DFT results

| compound | symmetry | system | method | result | observed |
|---|---|---|---|---|---|
| magnesium aluminium oxide (MgAl2O4) | #141 | W_Mg center, site fraction 1/4 | PBE0-1/3 | calculated widest gap near the Fermi level 3.682 eV; calculated gap between filled and empty levels 0.000 eV; net spin moment of the cell 4 μB; largest spin moment on one atom 2.827 μB | - |
| Bi3SbSe3Te3 | #8 | - | r2SCAN+rVV10 | calculated widest gap near the Fermi level 0.486 eV; calculated gap between filled and empty levels 0.486 eV | - |
| distrontium stannate (Sr2SnO4) | #138 | Fe_Sn center, site fraction 1/4 | HISS | calculated widest gap near the Fermi level 2.083 eV; calculated gap between filled and empty levels 2.083 eV; net spin moment of the cell 4 μB; largest spin moment on one atom 3.554 μB | undoped Sr2SnO4 (Cmce): optical gap = 4.6 eV (roughly, at an unstated temperature, by optical absorption) |
| Cu2InGaS4 | #121 | - | HSE06 hybrid DFT | calculated widest gap near the Fermi level 1.492 eV; calculated gap between filled and empty levels 1.492 eV | - |
| CuHg2BS4 | #82 | - | HSE06 hybrid DFT | calculated widest gap near the Fermi level 1.288 eV; calculated gap between filled and empty levels 1.288 eV | - |
| NaInSb | P1 | neutral In vacancy (9-fold site), 36-atom cell | r2SCAN meta-GGA | calculated widest gap near the Fermi level 0.379 eV; calculated gap between filled and empty levels 0.000 eV | - |
| MgPb4S2Se3 | #8 | In_Pb center (site 4 of 4), site fraction 1/12 | HSE06 hybrid DFT | calculated widest gap near the Fermi level 0.702 eV; calculated gap between filled and empty levels 0.000 eV | - |
| RbVN2 | #227 | As_N center, site fraction 1/16 | r2SCAN meta-GGA | calculated widest gap near the Fermi level 0.430 eV; calculated gap between filled and empty levels 0.430 eV | - |
| CsTe4 | P21/c | - | rev-vdW-DF2 | calculated widest gap near the Fermi level 0.611 eV; calculated gap between filled and empty levels 0.611 eV | - |
| CdHgSeTe | #160 | Hg_Cd^{0} center, 28 atoms/cell | N12-SX | calculated widest gap near the Fermi level 0.215 eV; calculated gap between filled and empty levels 0.215 eV | - |
| CdHg2ZnTe4 | #160 | - | r2SCAN0 | calculated widest gap near the Fermi level 1.394 eV; calculated gap between filled and empty levels 1.394 eV | - |
| zinc orthosilicate-V | #74 | Co_Zn center (site 2 of 3), site fraction 1/8 | HSE06 hybrid DFT | calculated widest gap near the Fermi level 4.012 eV; calculated gap between filled and empty levels 4.012 eV; net spin moment of the cell 3 μB; largest spin moment on one atom 2.724 μB | undoped Zn2SiO4 (willemite, R-3): band gap = 5.4 eV |